Calculated properties

Task: estimate the GGA-PBEsol result for CaNiSi2 (P63/mmc, No. 194) (+1% uniaxial strain parallel to [0001]).
Answer: cell volume per atom 17 Å³ per atom

Task: estimate the r²SCAN result for Li2GeO3 (Cc, No. 9).
Answer: CBM effective mass 0.52 mₑ

Task: estimate the rMS-RPBEl result for Lu2C (P-3m1, No. 164).
Answer: E_form -0.3 eV per atom

Task: estimate the DD-r2SCANH result for C24H10F24N10Rh2 (P-1).
Answer: theoretical band-gap energy 6.9 eV

Task: estimate the HSE result for KTlAu2I4 (I222, No. 23) (ε_biax = -3.6% in the (010) plane).
Answer: theoretical band-gap energy 3.5 eV

Task: estimate the HSE result for La2Pd3PtAgGa3 (Cm, No. 8) ((001)-plane biaxial strain: -3%, cell clamped out of plane).
Answer: density of states within about 0.4 eV of the Fermi energy 0.381 states/eV per atom

Task: estimate the evGW0@r2SCAN result for Cs2La2TeSe3 (P3m1, No. 156) (ε_biax = +1% in the (11-20) plane).
Answer: theoretical Eg^dir 3.423 eV

Task: estimate the LDA+U result for BaNiO2 (P3121) (spins parallel).
Answer: net spin moment 0.5 μB/atom

Q: What does r2SCAN-L give for Pb3Y2MoO9 (P-3m1, No. 164) (remark: doubtful: it includes the strain energy of another functional's geometry)?
A: The E_form is -2.3 eV per atom.

Task: estimate the SevenNet-l3i5 (machine-learned potential) result for Ru2NiSnSi2 (P4/mmm) (on the lattice of Ru2NiGeSi2) (remark: doubtful: a control may not isolate what it is meant to, or may not be quite as described).
Answer: elastic stiffness coefficient c44 62.88 GPa

Task: estimate the r²SCAN result for HfTi2PdNi3P4 (Pm, No. 6).
Answer: cell volume per atom 14 Å³ per atom

Experiment gives UNi2Ge2 (I4/mmm) a volume of 15.96 Å³/atom (diffraction).
Q: What does MACE-MPA-0 (machine-learned potential) give for UNi2Ge2 (I4/mmm)?
A: The cell volume per atom is 16 Å³ per atom.

Task: estimate the HSE12s result for KAgC2 (P42/mmc, No. 131).
Answer: theoretical band-gap energy 3.7 eV

Q: What does r2SCAN+D3(BJ) give for C7H7IO4 (P-1, No. 2) (remark: doubtful)?
A: The CBM effective mass is 7.42 mₑ.

Q: What does PET-OMat-S+D3(BJ) (machine-learned potential) give for WSSe (P3m1, No. 156) (ε_biax = -0.75% in the (0001) plane)?
A: The strain-induced change in total energy is 1.754 meV/atom and the average in-plane normal stress (+ tensile, − compressive) is -1.954 GPa.

Experimentally, AgGaSe2 (I-42d) has a band gap of 1.77 eV (optical transmission edge).
Q: What does MS1 give for AgGaSe2 (Ama2)?
A: The theoretical band-gap energy is 0.0 eV.

Task: estimate the PET-OMat-S (machine-learned potential) result for RhAl5 (P4/mmm).
Answer: cell volume per atom 16 Å³ per atom

Task: estimate the mBEEF result for Fe2Pt5Zn (I4/mmm, No. 139) (FM state).
Answer: net spin moment 0.9 μB/atom

Task: estimate the MACE-MPA-0 (machine-learned potential) result for Ti2W5 (C2/m, No. 12).
Answer: compression modulus 249 GPa

In the lab, Se (P3221) shows a smallest direct gap of 1.95 eV (at an unstated temperature).
Q: What does HSE06+D3 give for Se (Cmme, No. 67)?
A: The theoretical Eg^dir is 1.383 eV.

Q: What does PET-OMat-S (machine-learned potential) give for Mg2ZnSb2 (Ibam)?
A: The modulus of rigidity (Hill average) is 20.51 GPa, the VRH-averaged elastic modulus E is 53.23 GPa, the Poisson's ratio νH in the Hill approximation is 0.298, the polycrystalline longitudinal elastic wave velocity vl is 3.822 km/s, the polycrystalline transverse sound velocity is 2.051 km/s and the Debye characteristic temperature from elastic data is 235.3 K.

Q: What does SevenNet-l3i5 (machine-learned potential) give for BaHfPb2O6 (P4mm) (remark: doubtful: it relaxed to a cell whose proportions differ from the given one's by over 8%)?
A: The E_form is -2.1 eV per atom.

Q: What does GGA-PBEsol give for La5AgS8 (I-4) (+1.6% biaxial strain in the (100) plane, other dimensions held) (remark: doubtful)?
A: The mh* (harmonic average over directions) is 1.087 mₑ.

Q: What does PBEsol+DMFT give for Mn2SeTe (Pmmn) (+3% biaxial strain in the (001) plane) (remark: not the ground state)?
A: The largest persistent d-electron local moment in the paramagnet is 4.453 μ_B and the largest unscreened (instantaneous) d-shell local moment is 4.496 μ_B.

Q: What does r²SCAN give for Zr3W2 (I4/mmm) (-1.6% uniaxial strain along [001])?
A: The avg. transverse strain εT is 0.598 %.

Task: estimate the GGA-PBEsol result for BaMnSb (P4/nmm, No. 129) (remark: not the ground state; doubtful).
Answer: magnetocrystalline anisotropy per atom (positive favours an easy axis over an easy plane) 0.103 meV/atom

Experimentally, unstrained NaNbO3 (Pbcm) has a band gap of 3.78 eV (295 K, spectroscopic ellipsometry).
Q: What does DFT-LDA give for NaNbO3 (P4mm, No. 99) ([001], [110] shear strain component = +1.8%)?
A: The theoretical band-gap energy is 1.8 eV.

Task: estimate the GGA-PBEsol result for TiAu4 (Pnma, No. 62).
Answer: E_form -0.3 eV per atom

Task: estimate the PET-OMAD-S (machine-learned potential) result for LaInGa (P63/mmc, No. 194).
Answer: compression modulus 54 GPa

Task: estimate the MACE-MPA-0 (machine-learned potential) result for WMn2Ni (P4/mmm, No. 123).
Answer: wavenumber of the lowest-lying optical phonon at the Brillouin zone centre (negative if imaginary) 124.1 cm⁻¹

Q: What does TM give for Sc3BiN2 (P63/mmc)?
A: The theoretical band-gap energy is 0.0 eV.

Task: estimate the HSE result for Ni6CoSi7 (P4/mmm, No. 123) (ε_biax = -1.5% in the (100) plane).
Answer: theoretical band-gap energy 0.0 eV